DFT results

Within r2SCAN+D3(BJ), the (100) surface of HfTi2O [Cmmm] (4.6 Å film) is found to have a vacuum work function of 3.88 eV.
Gd<sub>2</sub>CuS<sub>2</sub>Te<sub>2</sub>O<sub>14</sub> [P-1] was studied in DD-RSH-CAM, where its calculated energy separation between the highest filled and lowest empty states equals 6.931 eV and its maximum spin magnetic moment on a single atom equals 6.984 μ_B.
Within LDA+U, neutral lithium at an interstitial site (Li<sub>i</sub>) in PbVAsO<sub>6</sub> [P312] (27 atoms per supercell) is found to have a total magnetic moment per cell of 0.998 μ_B and a maximum spin magnetic moment on a single atom of 0.369 μ_B.
Ga2AlB2As5 [R3m] was studied in PET-OMAD-S (machine-learned potential), where its heat of formation equals -0.04 eV/atom.
Ta<sub>2</sub>W<sub>4</sub>Ga<sub>7</sub>B [C2] was studied in PET-OMAD-S (machine-learned potential) (remark: doubtful: the cell and its end members may not have kept one structure), where its mixing energy relative to TaW<sub>2</sub>B<sub>4</sub> and TaW<sub>2</sub>Ga<sub>4</sub> in the Immm structure equals 195.0 meV/atom.
Selenium substituting for oxygen (SeO) in beta-lead dioxide (substitution level 1/16) was studied in LAK (remark: doubtful: it includes the strain energy of another functional's geometry), where its substitution energy equals 2.99 eV.
Mn<sub>2</sub>ZrWO<sub>8</sub> [Cmmm] was studied in TASK (remark: not the ground state), where its maximum spin magnetic moment on a single atom equals 3.907 μ_B.
Within MGGAC, phosphorus substituting for carbon (PC) (site 3 of 8) in ordered Ta<sub>0.5</sub>Nb<sub>0.5</sub>C [R3m] (dopant: P, 12.5%) is found to have a near-Fermi-level density of states (DOS, window half-width ≈ 0.4 eV) of 0.346 states/eV per atom.
Within HSE06 hybrid DFT, manganese substituting for cadmium (MnCd) in stannite Cu<sub>2</sub>CdSnTe<sub>4</sub> (substitution level 1/4) is found to have a calculated energy separation between the highest filled and lowest empty states of 0.616 eV, a total magnetic moment per cell of 4.999 μ_B and a maximum spin magnetic moment on a single atom of 4.474 μ_B.
The (10-10) surface of YSeF [P63/mmc] (3.5 Å film) was studied in r2SCAN meta-GGA, where its ionisation energy equals 5.88 eV.
Within DFT-LDA, indium substituting for titanium (InTi) in cubic titanium trialuminide (substitution level 1/8) (remark: doubtful: it includes the strain energy of another functional's geometry) is found to have a substitution energy of 2.91 eV.
Experiment gives Fe3C (Pnma) a volume of 9.66 Å³/atom (20 K, diffraction). Fe3C [Pnma] was studied in MACE-MPA-0 (machine-learned potential), where its mean atomic volume equals 9.5 Å³/atom.
Within vdW-DF-cx, TiMo5IrAg [Pmm2] is found to have a near-Fermi-level density of states (DOS, window half-width ≈ 0.4 eV) of 0.997 states/eV per atom.
Neutral interstitial iodine (I<sub>i</sub>) in Cs<sub>2</sub>LiCrI<sub>6</sub> [P-3m1] (30 atoms per supercell) was studied in r2SCAN meta-GGA, where its total magnetic moment per cell equals 10 μ_B and its maximum spin magnetic moment on a single atom equals 3.210 μ_B.
CoPtF<sub>6</sub> [R-3] was studied in r2SCAN+rVV10, where its maximum spin magnetic moment on a single atom equals 2.689 μ_B.
LaPdGaAl [R3m] was studied in MGGAC, where its near-Fermi-level density of states (DOS, window half-width ≈ 0.2 eV) equals 0.571 states/eV per atom and its average v<sub>F</sub> equals 4.436 10⁵ m/s.